Computed values

As measured, CoPt (P4/mmm) has a volume of 13.34 Å³/atom (diffraction). Calculations on L10 CoPt (P4/mmm) with DFT-PBEsol yield a mean atomic volume of 12.9 Å^3/atom.
With DFT-PBE, we obtain for Hg3Zn5S8 (Pm) (+1% uniaxial strain along [010]) an average electron effective mass of 0.13 m_e.
With SevenNet-0 (machine-learned potential), we obtain for SnSiGe2 (R3m) a mean atomic volume of 25.5 Å^3/atom.
Calculations on AlGa3N4 (C2/m) (using the Sc3AlN4 cell parameters) with DFT-PBEsol (remark: doubtful: the gap is so narrow that the bands may be inverted) yield a hole effective mass (harmonic mean over directions) of 0.801 m_e.
Calculations on NaSb2NbO6 (P4mm) (at 2 GPa) with PBE+D3(BJ) (remark: doubtful) yield a shortest bond length from Sb to its first coordination sphere of 2.001 Å.
In the lab, unstrained CuS (P63/mmc) shows a volume of 16.96 Å³/atom (295 K, diffraction). With DFT-PBEsol, we obtain for CuS (P42/mmc) (+3% biaxial strain in the (001) plane) a mean atomic volume of 18.0 Å^3/atom.
Experimentally, KCoF3 (cubic perovskite, Pm-3m) has a density of 3.821 g/cm³ (298 K, X-ray density). Calculations on KCoF3 (P4/mmm) with DFT-r2SCAN yield a lattice parameter a of 4.019 Å, a ρ_calc of 3.924 g/cm^3 and a mean nearest-neighbor separation of 2.180 Å.
Calculations on B2 MgLa with DFT-r2SCAN (remark: without LO-TO splitting) yield a highest Γ-point phonon frequency of 201 cm^-1.
Calculations on ZnCdMg2S4 (P4/mmm) with SevenNet-l3i5 (machine-learned potential) yield an isotropic shear modulus μ (Hill approximation) of 34.81 GPa, a Young's modulus (Voigt–Reuss–Hill average) of 90.47 GPa, a second-order elastic constant C11 of 113.7 GPa, a second-order elastic constant C12 of 56.83 GPa, a second-order elastic constant C13 of 55.36 GPa and a second-order elastic constant C33 of 114.5 GPa.
Calculations on TaSiC2 (P3m1) (12% unlike-species pairs, P3m1 ordering) with PET-OMat-S (machine-learned potential) yield a formation enthalpy of -0.05 eV per atom.
As measured, unstrained NaTaO3 (perovskite, Pnma) has a band gap of 4.0 eV (approximate). Calculations on cubic perovskite sodium tantalate (sheared by +1.5% between the [110] and [001] axes) with PBE0@PBE yield a calculated smallest direct gap of 5.494 eV.
With MACE-MPA-0 (machine-learned potential), we obtain for NbHfN2 (P4/mmm) a mean atomic volume of 11.4 Å^3/atom.
Calculations on Ta3S4 (C2/m) (+2% uniaxial strain along [100]) with DFT-PBE yield a mean atomic volume of 17.7 Å^3/atom.
Calculations on double hexagonal close-packed magnesium (P63/mmc symmetry prior to optimization) with DFT-PBEsol (remark: doubtful) yield a DOS within ~0.2 eV of E_F of 0.463 states/eV per atom and an average Fermi velocity of 8.823 10⁵ m/s.
Calculations on cubic Sn3Y with DFT-PBE (remark: doubtful) yield an average Fermi velocity of 7.281 10⁵ m/s.
Calculations on AlAg (Cmmm) with DFT-r2SCAN yield a lattice parameter a of 2.884 Å, a cell length b of 5.046 Å, a cell parameter along the c axis of 4.601 Å, a ρ_calc of 6.688 g/cm^3, a mean nearest-neighbor separation of 2.715 Å and a shortest bond length from Ag to its first coordination sphere of 2.715 Å.